Simulation summary

monoclinic PdNi7Ge4Si4 (space group Pm, No. 6) was studied in LDA, where its near-Fermi-level density of states (DOS, window half-width ≈ 0.4 eV) equals 0.310 states/eV per atom. SrZn2Sb2 (space group P-3m1) was studied in PBEsol, where its cell length a equals 4.476 Å, its cell length c equals 7.603 Å, its density equals 5.815 g cm⁻³, its average nearest-neighbor distance ⟨d_NN⟩ equals 2.807 Å and its shortest interatomic contact equals 2.684 Å. Measurements on SrZn2Sb2 (P-3m1) find a = 4.503, c = 7.721 Å (polycrystal). A chlorine dopant on an iodine site (Cl_I) in a sheet of MgI2 (1 in every 24 substituted) was studied in HSE06, where its ionisation energy equals 7.15 eV. A cadmium dopant on an indium site (Cd_In) in orthorhombic Au3In (space group Pmmn, No. 59) (Cd doping level: 12.5%) was studied in PBEsol, where its near-Fermi-level density of states (DOS, window half-width ≈ 0.4 eV) equals 0.289 states/eV per atom. monoclinic Zr2GeSi3N8 (space group Pm, No. 6) was studied in PBEsol, where its ε(0) equals 13.4. a monoclinic GeSi2N4(010) slab (space group P2_1/m, No. 11) (4.4 Å thick layer) was studied in PBE+D3, where its conduction band minimum below the vacuum level equals 5.24 eV. A neutral silicon-on-arsenic antisite (Si_As) in rhombohedral ZnSiAsSb (space group R3m, No. 160) (relative to the pure elements, supercell of 28 atoms) was studied in SevenNet-l3i5 (machine-learned potential), where its defect formation energy equals 1.38 eV. A nanosheet of 12R-PbI2 (thickness 1 layer) was studied in MACE-MPA-0+D3(BJ) (machine-learned potential), where its cleavage energy equals 0.19 J/m².